hybrid DFT (HSE06) predicts that α-zinc dichloride has a computed direct band gap of 5.70 eV, a volumetric mass density of 2.61 g/cm3 and an energy relative to the most stable decomposition products of -819 meV atom⁻¹. As measured, it has a density of 2.91 g/cm³ (α).

hybrid DFT (HSE06) predicts that potassium beryllium fluoroborate (KBe₂(BO₃)F₂) (R32, no. 155) has a computed direct band gap of 8.14 eV. In experiments on it, the optical gap is 8.43 eV (UV absorption edge).

r²SCAN+rVV10 gives Be₂Se₃ (Cm, no. 8) (treated as non-magnetic) a computed direct band gap of 0.40 eV.

hybrid DFT (HSE06) predicts that chalcopyrite BeCN₂ has a computed direct band gap of 5.18 eV.

hybrid DFT (HSE06) gives Sr₂GaS₃ (C2/m, no. 12) a computed direct band gap of 2.77 eV and a computed SOC-corrected band gap of 2.68 eV.

HSEsol predicts that Be₂AlGeSiN₅ (Cc, no. 9) has a computed direct band gap of 6.11 eV, a computed SOC-corrected band gap of 6.10 eV, a volumetric mass density of 4.01 g/cm3 and an energy relative to the most stable decomposition products of 25 meV atom⁻¹.

hybrid DFT (HSE06) gives calcium fluoride (CaF₂) (Pnma, no. 62) a computed direct band gap of 10.02 eV. Experiment gives CaF2 (Fm-3m) a smallest direct gap of 12.1 eV (far-UV reflectance).

hybrid DFT (HSE06) predicts that zinc-blende cadmium telluride has a computed direct band gap of 1.49 eV, a computed SOC-corrected band gap of 1.19 eV, a volumetric mass density of 5.61 g/cm3 and an energy relative to the most stable decomposition products of -357 meV atom⁻¹. As measured, it has a band gap of 1.45 eV (bulk), a band gap of 1.5 eV (zinc blende) and a density of 5.84 g/cm³.

hybrid DFT (HSE06) gives Y₈AlSi₂O₁₆(AsO₄) (P1, no. 1) a computed direct band gap of 5.72 eV and a computed SOC-corrected band gap of 5.68 eV.

hybrid DFT (HSE06) predicts that NaLi₂NbSi₄O₁₂ (P2/c, no. 13) has a computed direct band gap of 4.21 eV.

hybrid DFT (HSE06) gives Ca4Ag4Bi4Ge4(OH)3Se14Cl (P21/m) a computed direct band gap of 1.30 eV.

hybrid DFT (HSE06) gives Hg₂SnSiP₄ (I4̄, no. 82) a computed direct band gap of 1.17 eV.